crystal	space group	method	result	experiment
C2FeY3	Pmmm	r2SCAN	formation energy -0.29 eV per atom	-
α-NaO3V	-	r2SCAN	magnetic moment 0.00 μB per atom	-
ArF4Fe	P21/c	HSE06	calculated least direct gap 2.71 eV	-
FeMnO4Sr	Cc	r2SCAN	largest atomic moment 3.48 μB; magnetisation 0.12 T; lead of parallel spins over the best other order -301 meV per magnetic atom	-
CrMoNa2S4	P3m1	r2SCAN	formation energy -1.12 eV per atom	-
CaFe2O5Sr	C2	r2SCAN+U	magnetic moment 0.00 μB per atom	-
Cu2F15Pb2	P-1	PBE	largest atomic moment 0.75 μB; magnetisation 0.00 T; lead of parallel spins over the best other order -1 meV per magnetic atom	-
CsI3Mg	Pm-3m	r2SCAN+rVV10	volume 39.3 Å³ per atom	-
MnO4S	Pc	PBE	largest atomic moment 3.98 μB; magnetisation 0.00 T; lead of parallel spins over the best other order -10 meV per magnetic atom	MnO4S (orthorhombic, Cmcm): ordered moment = 4.8 μB (for Mn, 4.2 K)
AgAsO6Te	P312	HSE06	calculated band gap 2.12 eV	-
Ge2Ir2Sr	P4/nmm	r2SCAN	formation energy -0.66 eV per atom	-
AsMnNaO4	R-3	r2SCAN+U	largest atomic moment 4.22 μB; magnetisation 0.00 T; lead of parallel spins over the best other order -54 meV per magnetic atom	-
AlF4H3O	C2/m	r2SCAN+rVV10	volume 9.3 Å³ per atom	-
CuFeLaO5Sr	Pmm2	r2SCAN+U	formation energy -2.44 eV per atom	-
Li5N3Si	C2	PBE	formation energy -0.74 eV per atom	-
FeHMg3O5	P-3m1	r2SCAN+rVV10	density 3.64 g/cm³; energy above competing phases 56 meV/atom; cohesive energy 5.07 eV/atom	-
Mn2O6SmTb	Pmc21	r2SCAN+U+rVV10	density 7.44 g/cm³; energy above competing phases 1 meV/atom	-
NaCu2S2	I4/mmm	r2SCAN	volume 17.4 Å³ per atom	-
LaNOSr	P21/c	PBE	density 5.80 g/cm³; energy above competing phases 35 meV/atom; cohesive energy 5.53 eV/atom	-
LuMg3N3	R-3	r2SCAN	magnetic moment 0.00 μB per atom	-
Co3O4	Fd-3m	r2SCAN	bulk modulus 230 GPa	bulk modulus = 190 GPa
Mn5As2Te2	P-3m1	r2SCAN+rVV10	formation energy -0.43 eV per atom	-
Li4NbS2Cl3	P63/mmc	r2SCAN+rVV10	formation energy -1.87 eV per atom	-
BO6Sr2Ta	P21	r2SCAN	shear modulus 53 GPa; Young's modulus 136 GPa	-
Mn2FeCl6	C2/m	r2SCAN+U	density 2.94 g/cm³; energy above competing phases 1 meV/atom	-
Li2MgSe4Si	I-4	r2SCAN+rVV10	magnetic moment 0.00 μB per atom	-
AlBeLiN2	P21/c	r2SCAN	volume 9.1 Å³ per atom	-
MnNb2O6	R3	PBE	formation energy -2.35 eV per atom	-
CoCs2F6Pd	Fm-3m	r2SCAN+rVV10	largest atomic moment 2.50 μB; magnetisation 0.08 T	-
AlC3Mn2Ti2	P63/mmc	r2SCAN	formation energy -0.59 eV per atom	-
AlFe3Ti2	P63/mmc	r2SCAN	density 5.94 g/cm³; energy above competing phases -29 meV/atom; cohesive energy 4.80 eV/atom; states at Fermi level 0.44 per eV per atom	-
Mo6S6Se2Sn	R-3	r2SCAN	density 5.93 g/cm³; cohesive energy 4.65 eV/atom; states at Fermi level 0.624 per eV per atom	-